1. VCl3 (vanadium trichloride) (space group R-3), 2D slab, 2 layers thick: r²SCAN+rVV10 net spin moment 0.50 μB per atom
2. (110)-oriented Fe3CoB2 surface (space group Fmm2), 7.0 Å thick layer: LDA net spin moment 1.05 μB per atom
3. MnSb, (11-20) film, about 8 Å thick, with Pt for the outermost Mn: PBE net spin moment 0.56 μB per atom
4. MnZnOS (space group P3m1), (11-20) surface, 5.5 Å film: PBE net spin moment 1.25 μB per atom
5. Mn2CoAuAl4 (space group Pmmm): PBEsol net spin moment 0.52 μB per atom
6. (100)-oriented Ni3Fe surface (space group Pmmn), 8.0 Å thick layer: PBE net spin moment 1.20 μB per atom
7. NiFe (space group C2/m): PBE net spin moment 1.61 μB per atom; vs expt.: Fe0.5Ni0.5 (alloy, Fm-3m): saturation moment per atom = 1.65 μB (magnetisation)
8. MnAlGe (manganese aluminum germanide), (001) slab, thickness ≈ 12 Å, Mg substituted for the outermost Al: PBE net spin moment 0.62 μB per atom
9. O1-cobalt(IV) oxide, 2D slab, 1-layer: LDA+U net spin moment 0.33 μB per atom
10. Co3Al2Fe (space group P-3m1): MS2 net spin moment 0.84 μB per atom
11. MoCoSi (space group F-43m): PBEsol net spin moment 0.25 μB per atom
12. Li3GdAg4 (space group Im-3m): WC net spin moment 0.90 μB per atom